Simulation summary

Task: estimate the GW (G₀W₀@r2SCAN) result for C2N2 (cyanogen) in Pbca, no. 61 (+1% biaxial strain in the (001) plane).
Answer: theoretical min. direct gap 9.112 eV

Task: estimate the PET-OMAD-S (machine-learned potential) result for In4BP5 in R3m, no. 160.
Answer: shear modulus (VRH average) 27.26 GPa, aggregate Young's modulus Y (VRH) 72.47 GPa, c11 97.57 GPa, c12 56.29 GPa, c13 45.81 GPa and c33 153.7 GPa

Task: estimate the r²SCAN result for Ni3Pt2Ag in Cm, no. 8.
Answer: average DOS within approximately ±0.2 eV of the Fermi level 0.832 states/eV per atom, spin polarisation of the electronic states near the Fermi level -64.00 % and maximum local spin moment 0.929 Bohr magnetons

Task: estimate the GGA-PBEsol result for InBi in P-6m2 (-2% uniaxial strain along [0001]).
Answer: average Fermi velocity 10.07 10⁵ m/s and uniaxial stress (tension positive) -0.176 GPa

Q: What does GGA-PBEsol give for RuPd2NiSi4 in Pm, no. 6?
A: The average DOS within approximately ±0.2 eV of the Fermi level is 0.232 states/eV per atom.

Task: estimate the OFR2 result for WTi3O8 in Immm.
Answer: spin polarisation of the electronic states near the Fermi level 37.79 % and maximum local spin moment 0.776 Bohr magnetons

Experiment gives unstrained PbSnO3 (Fd-3m) a volume of 15.39 Å³/atom (diffraction).
Q: What does GGA-PBEsol give for PbSnO3 (lead metastannate) in I4/mcm, no. 140 (-0.75% biaxial strain in the (001) plane)?
A: The V/N is 13.4 A^3/atom.

Task: estimate the r²SCAN result for ordered InAs0.5P0.5 in P4/mmm, no. 123 (+0.75% shear strain between [001] and [110]).
Answer: average DOS within approximately ±0.2 eV of the Fermi level 0.554 states/eV per atom